When rhombohedral BiAlO3 (R3c) (biaxially strained by -1% in the (11-20) plane) is calculated with HSE, the theoretical min. direct gap is 4.069 eV.
We ran SOGGA on orthorhombic AgAlS2 (Amm2) (lattice parameters set to AgAlSe2 values) (remark: doubtful: a control may not isolate what it is meant to, or may not be quite as described) and found that its median photon energy hν for optical transitions is 5.024 eV.
When rhombohedral Ba2BiTaO6 (R-3) (sheared by +2.4% between the [1-100] and [0001] axes) is calculated with r²SCAN, the CBM effective mass is 0.50 m₀.
When tetragonal Ga2In2P3As (I-4m2) is calculated with GFN1-xTB (tight binding), the atomic volume is 24.3 Å³ per atom.
We ran r2SCAN+D3(BJ) on triclinic C2H9N5S7 (P-1) and found that its atomic volume is 13.3 Å³ per atom.
We ran MACE-MPA-0 (machine-learned potential) on tetragonal WPd6Ga (P4/mmm) (biaxially strained by -2% in the (100) plane) and found that its atomic volume is 14.9 Å³ per atom.
When orthorhombic LiTaO3 (Pnma) (pressurized to 6 GPa) is calculated with DD-r2SCANH (remark: doubtful: the step to a band edge, which was taken from another method's bands, may not hold here), the theoretical bandgap energy is 5.18 eV. In experiments on LiTaO3 (R3c) at ambient pressure, the band gap is 4.64 eV (optical absorption edge).
When triclinic C8H12N4 (P-1) (-2.4% strain applied along the [001] axis) is calculated with rVV10 (remark: doubtful), the hole eff. mass (directional harmonic avg.) is 7.298 m₀.